Simulation summary

Experiment gives Bi2Te3 (R-3m) a volume of 33.95 Å³/atom (diffraction).
Q: What does rVV10 give for bismuth(III) telluride [Cm]?
A: The volume is 37 Å³/atom.

Task: estimate the MACE-MPA-0 (machine-learned potential) result for TiWCoCu [Pmmm] (-1% uniaxial strain along [001]).
Answer: volume 13 Å³/atom

Q: What does rVV10 give for HfPt3S8 [P-3m1] ((0001) plane strained biaxially by +3%)?
A: The volume is 21 Å³/atom.

Task: estimate the GAM result for In2HfBr6 [C2/m].
Answer: volume 37 Å³/atom

Task: estimate the optPBE-vdW result for Na2ZnGeS3Te [Cm].
Answer: volume 25 Å³/atom

Task: estimate the optB88-vdW result for GaRh3 [I4/mmm].
Answer: volume 14 Å³/atom

In the lab, MgAu2F8 (P21/c) shows a volume of 14.02 Å³/atom (diffraction).
Q: What does HSE06+D3(BJ) give for MgAu2F8 [C2/m]?
A: The volume is 14 Å³/atom.

Task: estimate the DFT-PBEsol result for BaNiSe3 [P63/mmc].
Answer: volume 23 Å³/atom

As measured, unstrained LaCuO2 (R-3m) has a volume of 18.10 Å³/atom (diffraction).
Q: What does DFT (r2SCAN) give for delafossite LaCuO2 [R-3m] ((0001) plane strained biaxially by -2.4%)?
A: The volume is 18 Å³/atom.

Task: estimate the DFT (LDA) result for LaZrPd2Sb2 [P-3m1].
Answer: volume 21 Å³/atom

Q: What does r2SCAN+D3(BJ) give for ordered TiPtS1.5Se2.5 [Pm] (+0.75% uniaxial strain parallel to [001])?
A: The volume is 21 Å³/atom.

Task: estimate the DFT (LDA) result for InAl2NAs2 [P3m1].
Answer: volume 20 Å³/atom

Q: What does DFT (r2SCAN) give for ordered Sr0.5Ca0.5GeSe2 [P2/m] ((001) plane strained biaxially by -1.2%)?
A: The volume is 25 Å³/atom.

Q: What does vdW-DF give for Co4Al5Si3 [P-43m]?
A: The volume is 15 Å³/atom.

Experiment gives unstrained V2O5 (Pmmn) a volume of 12.80 Å³/atom (292 K, diffraction).
Q: What does HSE06+D3(BJ) give for beta-vanadia [P21/m] (+2.4% uniaxial strain parallel to [100])?
A: The volume is 11 Å³/atom.

Q: What does MS-B86bl give for Cu5Al [F-43m]?
A: The volume is 12 Å³/atom.